Simulation summary

HSE06 predicts that Ta4CoSi (100) in I422, no. 97 (film 6.1 angstroms in thickness) has an electron work function of 3.35 eV.

PBEsol gives neutral Cr_{P} in CrPO4F in C2/c, no. 15 (supercell of 28 atoms) a density of states N(E) averaged over approximately E_F ± 0.4 eV of 0.358 states/eV per atom, a spin polarization near the Fermi level of 99.92 %, a net spin magnetization integrated over the cell of 9 μB and a highest spin magnetic moment among all atomic sites of 1.901 μB.

BLYP predicts that Pt2GeSn in Pmmn has a density of states N(E) averaged over approximately E_F ± 0.2 eV of 0.394 states/eV per atom.

r²SCAN predicts that Ce substituting for Ta in TaPd in P4/nmm (1 in 16) has a density of states N(E) averaged over approximately E_F ± 0.4 eV of 0.603 states/eV per atom.

r²SCAN predicts that the (100) surface of AuIn6Bi2 in P2/m (13.4 Å film) has an average nearest-neighbor distance ⟨d_NN⟩ of 2.916 angstrom, a vertical distance between the film's topmost and bottommost nuclei of 13.09 angstrom and a shortest interatomic distance of 2.824 angstrom.

PBEsol predicts that TiAl5 in Cmmm, no. 65 has a density of states N(E) averaged over approximately E_F ± 0.4 eV of 0.590 states/eV per atom.

HISS predicts that Ta4Nb5Rh (101) in P4/mmm, no. 123 (film 9.6 angstroms in thickness) has an electron work function of 3.62 eV.

r²SCAN predicts that Ga2AlP2Sb (100) in Imm2, no. 44 (film 8.0 angstroms in thickness) has an ionization potential (IP) of 5.44 eV.

r²SCAN gives Si substituting for Ge in SrPt4Ge12 in Im-3 (4.17% Si) an a of 8.671 angstrom, an average nearest-neighbor distance at the 4-coordinate dopant site of 2.455 angstrom and a change in average atomic volume of -0.390 %.

r²SCAN predicts that PdBiSe in P2_13, no. 198 has a density of states N(E) averaged over approximately E_F ± 0.4 eV of 0.395 states/eV per atom.

LDA predicts that LaNiGe3 (100) in I4mm, no. 107 (film 4.4 angstroms in thickness) has a calculated bandgap of 0.00 eV.

PET-OMat-S (machine-learned potential) predicts that Ta substituting for Hf in HfZrV4 in F-43m (1 in 4) has a substitution energy of -0.26 eV.

PBEsol gives neutral V_{Y} in Y3CoAlS7 in P6_3, no. 173 (supercell of 24 atoms) (remark: doubtful: the moment doesn't fit the electron count, so bands are partly filled on this k-mesh) a calculated maximum gap around the Fermi energy of 0.730 eV and a calculated HOMO-LUMO gap of 0.000 eV.

SevenNet-0 (machine-learned potential) predicts that CsYSnCl6 in P312, no. 149 (remark: without LO-TO splitting) has a highest Γ-point phonon frequency of 239 cm^-1.

HSE06 predicts that a (001) film of FeF2 (about 10 Å thick, with Cl for the outermost F) (remark: doubtful: the result may owe much to the strain of another method's geometry) has an ionization potential (IP) of 6.85 eV.

PBEsol predicts that CoSe2 (001) in Fd-3m, no. 227 (film 7.2 angstroms in thickness) has an electron work function of 5.03 eV.

r²SCAN predicts that YRuP in P-62m, no. 189 has a density of states N(E) averaged over approximately E_F ± 0.4 eV of 0.302 states/eV per atom.

HSE06 gives neutral V_{F} in BaBe2ZnB2O6F2 in P-3, no. 147 (supercell of 42 atoms) a calculated maximum gap around the Fermi energy of 4.504 eV, a calculated HOMO-LUMO gap of 1.735 eV, a net spin magnetization integrated over the cell of 1 μB and a highest spin magnetic moment among all atomic sites of 0.046 μB.

HSE12 predicts that Se_{I} in Ac3O4I in P4/mmm, no. 123 (1 in every 4 substituted) has a calculated maximum gap around the Fermi energy of 3.548 eV, a calculated HOMO-LUMO gap of 0.000 eV, a net spin magnetization integrated over the cell of 1 μB and a highest spin magnetic moment among all atomic sites of 0.794 μB.

PBEsol predicts that Rb2CuVS4 in Fddd has an average volume per atom of 25.8 Å³/atom. Measurements on it find a volume of 26.55 Å³/atom (293 K, diffraction).

PBEsol predicts that ZrHgS2 (11-20) in R-3m, no. 166 (film 7.2 angstroms in thickness) has an ionization potential (IP) of 4.73 eV.

PBEsol+U predicts that Cr2O3 (010) in Immm, no. 71 (film 3.9 angstroms in thickness) (remark: not the ground state; doubtful: it includes the strain energy of another functional's geometry) has a surface energy of 1.16 J/m^2.

HSE06 predicts that CsSnSb in C2/m, no. 12 (remark: doubtful: it includes the strain energy of another functional's geometry) has a formation energy per atom of -0.37 eV/atom.

HSE06 gives ordered In0.5Ga0.5AlO3 (001) in C2/c, no. 15 (film 5.2 angstroms in thickness) an ionization potential (IP) of 7.68 eV.

PBEsol gives a neutral Si vacancy (site 2 of 3) in Ca2TiPt3Si4 in P-4m2 (40-atom cell, from the pure elements) an energy of formation of 1.64 eV.

PBEsol predicts that MgTl2SiTeSe3 in Cm has a formation energy per atom of -0.56 eV/atom.

HSE06 predicts that MoNiAu2 (110) in P4mm, no. 99 (film 7.8 angstroms in thickness) has a calculated bandgap of 0.00 eV.

r²SCAN predicts that Mn3Pt12Sn in P4/mmm, no. 123 has a density of states N(E) averaged over approximately E_F ± 0.4 eV of 0.628 states/eV per atom, a spin polarization near the Fermi level of 17.88 % and a highest spin magnetic moment among all atomic sites of 4.038 μB.

HSE12s predicts that Sc2O (001) in I4_1/amd, no. 141 (film 12.0 angstroms in thickness) (remark: doubtful: it includes the strain energy of another functional's geometry) has a surface energy of 1.17 J/m^2.

OFR2 predicts that Ta2NbAsP2 in Amm2, no. 38 has a density of states N(E) averaged over approximately E_F ± 0.2 eV of 0.173 states/eV per atom.

HSE06 gives a neutral Se vacancy in HgZn3S3Se in R3m (32-atom cell) an average outward displacement of the defect's nearest neighbors of -0.220 angstrom and a largest displacement magnitude among host-lattice atoms of 1.767 angstrom.

HSE06 predicts that neutral V_{Sn} in CuSnSb in P3m1, no. 156 (27 atoms per supercell, pure elements as reference) (remark: doubtful: it includes the strain energy of another functional's geometry) has an energy of formation of 0.72 eV.